Calculated properties

* Cs2Sb (1 1 0) surface (space group Pnma, No. 62), t_film = 8.8 Å: HISS calculated direct band gap 0.184 eV
* Rb2SrSnTe4 (0 0 1) surface (space group I-42m, No. 121), t_film = 15.9 Å: DFT-r2SCAN calculated direct band gap 1.358 eV
* BaPdSbO6 (space group P312), (11-20) surface, 10.5 Å film: DFT-HSE06 calculated direct band gap 0.485 eV
* CaYSe2F (space group P4/nmm), (100) surface, 5.9 Å film: DFT-PBEsol (remark: doubtful: the gap is so narrow that the bands may be crossed or inverted) calculated direct band gap 0.089 eV
* CaAl2Te4 (1 0 0) surface (space group P4/nbm, No. 125), t_film = 4.0 Å: HSE03 calculated direct band gap 2.752 eV
* Rb5H3Cl2 (1 0 0) surface (space group C2/m, No. 12), t_film = 6.2 Å: HSE03 calculated direct band gap 3.201 eV
* boron monoselenide (space group R-3m, No. 166): r2SCAN+D3(BJ) calculated direct band gap 3.284 eV
* CaHgBr2 (11-20) surface (space group R-3m, No. 166), t_film = 6.2 Å: MVS calculated direct band gap 3.456 eV
* tin sesquiselenide (0 0 1) surface (space group Pnma, No. 62), t_film = 14.3 Å: MS1 calculated direct band gap 0.720 eV
* Al5P3As2, (010)-oriented film, ~8 Å thick ({110} of the parent cubic lattice), outermost As replaced by Sb: DFT-r2SCAN calculated direct band gap 1.686 eV
* SrScIn (1 0 0) surface (space group P4/nmm, No. 129), t_film = 9.8 Å: DFT-HSE06 calculated direct band gap 0.367 eV
* Ga4N2PAs (0 1 0) surface (space group Cm, No. 8), t_film = 7.1 Å: DFT-r2SCAN calculated direct band gap 1.110 eV
* Mg2SiO4 (space group Fddd), (010) surface, 7.0 Å film: DFT-r2SCAN calculated direct band gap 4.092 eV; vs lab value: bulk Mg2SiO4 (forsterite, olivine, Pnma): band gap 8.8 eV (approximate)
* Bi2Sb4Se3Te6 (space group Cm, No. 8): PBEsol+D3(BJ) (remark: doubtful: the gap is so narrow that the bands may be crossed or inverted) calculated direct band gap 0.081 eV
* ZnHfN2 (space group R-3m), (11-20) surface, 5.0 Å film: DFT-HSE06 calculated direct band gap 2.255 eV
* Ag3PTe4 (space group Pmn21): HISS calculated direct band gap 1.086 eV
* CsAsH2 (0 1 0) surface (space group Cm, No. 8), t_film = 11.9 Å: DFT-HSE06 calculated direct band gap 2.626 eV
* ZrSnO4 (0 0 1) surface (space group C2/c, No. 15), t_film = 5.7 Å: DFT-HSE06 calculated direct band gap 3.749 eV
* GaAl4N5 (0 0 1) surface (space group Immm, No. 71), t_film = 7.2 Å: TASK calculated direct band gap 1.635 eV
* InGa2Al2P5 (0 1 0) surface (space group Cm, No. 8), t_film = 7.8 Å: DFT-HSE06 calculated direct band gap 2.319 eV
* Ba2SeTe (11-20) surface (space group R-3m, No. 166), t_film = 9.5 Å: DFT-PBEsol calculated direct band gap 1.833 eV
* Ag2GeS3 (space group P21/c): DFT-HSE06 calculated direct band gap 2.207 eV; vs lab value: Ag2GeS3 (Cmc21): smallest direct gap 2.13 eV (powder, UV-vis diffuse reflectance)
* Pt2SSe3 (space group Cm, No. 8), 2D slab, 1L: HSE06+D3(BJ) calculated direct band gap 2.045 eV
* InAl2NP2 (space group Imm2, No. 44): vdW-DF2 calculated direct band gap 1.084 eV